Calculated properties

Q: What does BEEF-vdW give for rhombohedral Cu6Ir2HgMg3 in R3m, rhombohedral?
A: The volume is 15.5 Å³ per atom.

Task: estimate the optB88-vdW result for tetragonal AlTiCo2 in P4/mmm, tetragonal.
Answer: volume 12.3 Å³ per atom

Q: What does r²SCAN+SOC give for orthorhombic VZrHf2N4 in Pmm2, orthorhombic?
A: The volume is 11.0 Å³ per atom.

Q: What does mBEEF give for Rh2CuGa in Fm-3m?
A: The volume is 12.9 Å³ per atom.

Task: estimate the DFT-PBEsol result for PbCd3Se3Te in Pmm2.
Answer: volume 32.1 Å³ per atom

Q: What does DFT-PBEsol give for tetragonal Nb2V in I4/mmm, tetragonal?
A: The volume is 16.0 Å³ per atom.

Q: What does MS-PBEl give for orthorhombic CdBe2S2Se in Cmc2_1, orthorhombic?
A: The volume is 18.5 Å³ per atom.

Q: What does DFT-PBEsol give for monoclinic ZnBa2AsSb in P2_1/m, monoclinic?
A: The volume is 33.6 Å³ per atom.

Q: What does DFT-HSE06 give for BaCaPbBi in Pmmm?
A: The volume is 34.8 Å³ per atom.

Q: What does DFT-PBEsol give for tetragonal GeAs?
A: The volume is 19.9 Å³ per atom.

Task: estimate the r²SCAN+rVV10 result for monoclinic Au2SrGeS2Se2 in C2, monoclinic.
Answer: volume 25.2 Å³ per atom

Task: estimate the DFT (LDA) result for orthorhombic Sn3Mo2Sb in Fmm2, orthorhombic.
Answer: volume 20.2 Å³ per atom

Q: What does DFT-HSE06 give for half-Heusler PtHfGe (under uniaxial strain of +3.6% in the [001] direction)?
A: The volume is 19.4 Å³ per atom.

Q: What does PET-OMat-S (machine-learned potential) give for tetragonal Ag2GdSi2 in I4/mmm, tetragonal?
A: The volume is 18.8 Å³ per atom.

Task: estimate the r²SCAN+rVV10 result for Cu4Cd2SiGeS8 in Pm.
Answer: volume 19.2 Å³ per atom

Task: estimate the PET-OMAD-S (machine-learned potential) result for A15 Mo3Ge.
Answer: volume 14.8 Å³ per atom

Task: estimate the DFT-r2SCAN result for orthorhombic PdLaAs in Cmcm, orthorhombic.
Answer: volume 22.4 Å³ per atom

Q: What does PET-OMat-S (machine-learned potential) give for tetragonal Ga2BaSb in P4mm, tetragonal?
A: The volume is 31.0 Å³ per atom.

Q: What does DFT-r2SCAN give for monoclinic Na2CsSbSeS3 in Cm, monoclinic?
A: The volume is 30.9 Å³ per atom.

Task: estimate the PET-OMat-S (machine-learned potential) result for monoclinic Al2SrO4 in C2, monoclinic (-1.5% isotropic strain within the (010) plane).
Answer: volume 14.0 Å³ per atom
In experiments on unstrained Al2SrO4 (P21), the volume is 13.71 Å³/atom (diffraction).

Q: What does MACE-MPA-0 (machine-learned potential) give for tetragonal Cu2PtMg3 in P4/mmm, tetragonal?
A: The volume is 15.7 Å³ per atom.

Q: What does DFT-HSE06 give for scheelite-type VScO4?
A: The volume is 10.4 Å³ per atom.
In experiments on VScO4 (I41/amd), the volume is 11.72 Å³/atom (diffraction).

Task: estimate the DFT-r2SCAN result for orthorhombic SiSnGe2O8 in Imm2, orthorhombic.
Answer: volume 9.6 Å³ per atom

Task: estimate the PET-MAD-S 1.6 (machine-learned potential) result for orthorhombic ordered AlP0.5Sb0.5 in Pmc2_1, orthorhombic (pressurized to 6 GPa).
Answer: volume 22.8 Å³ per atom

Q: What does DFT-r2SCAN give for hexagonal CoSi2Al6 in P-62m, hexagonal?
A: The volume is 15.1 Å³ per atom.

Task: estimate the DFT-PBEsol result for rhombohedral Cu3IrHgMg in R3m, rhombohedral.
Answer: volume 14.6 Å³ per atom

Q: What does DFT-r2SCAN give for SrAg5 in F-43m?
A: The volume is 20.9 Å³ per atom.
Experiment gives SrAg5 (P6/mmm) a volume of 21.47 Å³/atom (diffraction).

Task: estimate the DFT-r2SCAN result for BaLaI5 in C2/c.
Answer: volume 41.1 Å³ per atom

Task: estimate the PET-MAD-S 1.6 (machine-learned potential) result for triclinic Tl2MgCaBrCl5 in P1, triclinic (pressurized to 2 GPa).
Answer: volume 26.0 Å³ per atom

Q: What does DFT-PBEsol give for trigonal PbCs2F6 in P-3m1, trigonal?
A: The volume is 19.8 Å³ per atom.

Q: What does rVV10 give for SO2 in P1 (at 0.5 GPa)?
A: The volume is 16.9 Å³ per atom.
Measurements on SO2 (Aea2) at ambient pressure find a volume of 18.45 Å³/atom (143 K, diffraction).

Task: estimate the DFT-PBEsol result for orthorhombic BeCaBaSb2 in Cmc2_1, orthorhombic (-0.8% isotropic strain within the (100) plane).
Answer: volume 28.6 Å³ per atom